* mcconnellite (CuCrO2): GGA-PBE highest spin magnetic moment among all atomic sites 2.436 Bohr magnetons [observed: ordered moment 2.8 μB (for Cr, give or take 0.2, the largest moment of an elliptical helix, at 5 K, by neutron diffraction, on a single crystal)]
* CoCu3 (Cmmm), -1.5% biaxial strain in the (001) plane: GGA-PBE highest spin magnetic moment among all atomic sites 1.342 Bohr magnetons
* NbFeP (Pnma): GGA-PBE highest spin magnetic moment among all atomic sites 0.000 Bohr magnetons
* brownmillerite-type Sr2MnGaO5: PBE+U highest spin magnetic moment among all atomic sites 3.900 Bohr magnetons [observed: ordered moment 3.16 μB (for Mn, neutron powder diffraction)]
* trigonal Ba2TiVS6 (P-3m1, #164), (0001) biaxial strain, ε = +2%: r²SCAN highest spin magnetic moment among all atomic sites 0.549 Bohr magnetons
* tetragonal EuSrVO4 (I4mm, #107), +2% strain along the [100] axis, no transverse cell relaxation: GGA-PBEsol highest spin magnetic moment among all atomic sites 6.418 Bohr magnetons, total energy per atom referenced to zero strain 4.004 meV atom⁻¹, uniaxial stress (tension positive) 5.229 GPa
* VSe (Cmcm): PBE+D3(BJ)-ATM highest spin magnetic moment among all atomic sites 2.040 Bohr magnetons
* triclinic NaMnO2 (P-1, #2): PBE+U highest spin magnetic moment among all atomic sites 3.854 Bohr magnetons [observed: ordered moment 2.92 μB (for Mn, neutron powder diffraction)]
* rhombohedral MgMnO3 (R-3, #148): r²SCAN highest spin magnetic moment among all atomic sites 2.796 Bohr magnetons [observed: ordered moment 2.527 μB (for Mn, 3 K, powder neutron diffraction)]
* monoclinic VMn2Si12 (C2/c, #15): GGA-PBE highest spin magnetic moment among all atomic sites 0.610 Bohr magnetons
* orthorhombic RbVFeO6 (Imma, #74): vdW-DF-C09 highest spin magnetic moment among all atomic sites 1.724 Bohr magnetons
* cubic LiPbTiH6 (F-43m, #216): HSE highest spin magnetic moment among all atomic sites 0.287 Bohr magnetons